Calculated properties

Calculations on AlB2-type TaB2 (space group P6/mmm) with DFT (r2SCAN) yield a hyperbolic window width ΔE of 0.00 eV, a chroma in the L*a*b* color space of 1, a CIELAB L* of 87, a redness (a*) of 0.00, a b* value of 1 and a minimum principal-axis plasma energy ħω_p,min of 9.15 eV.
With r²SCAN+rVV10, we obtain for Zn4CdSe4S (space group Imm2) a mass density of 5.24 g/cc, a formation energy ΔEcp relative to the most competing phases of 13 meV/atom and a cohesion energy of 3.02 eV/atom.
With r²SCAN, at 300 K with vibrations, we obtain for Ca3VN3 (space group Cmcm) a vibrationally corrected r²SCAN volume at 300 K of 16.04 Å^3/atom. As measured, it has a volume of 16.04 Å³/atom (diffraction).
Calculations on KLaSe2 (space group R-3m) (temperature: 300, mass of: K, mass: 132.9) with Boltzmann equation in r²SCAN, with K's mass set to 132.9 yield a wave-like tunneling fraction of the lattice thermal conductivity at 300 K from the Boltzmann transport equation in r2SCAN with the mass of one element altered of 2.74 %, a four-phonon scattering fraction for heat-carrying modes at 300 K from the Boltzmann transport equation with r2SCAN and an altered atomic mass for one element of 11.2 %, a κ-weighted median phonon MFP at 300 K with mass substitution on one element (Boltzmann transport, r2SCAN meta-GGA) of 14.9 nm, a BTE-calculated LTC along the a axis at 300 K using r2SCAN with one element assigned a different mass of 2.68 W/(m·K), a κl,b (300 K, BTE, r2SCAN, mass substitution on one element) of 2.68 W/(m·K) and a κph ∥ c (300 K, phonon BTE, DFT-r2SCAN, modified mass for one element) of 1.37 W/(m·K).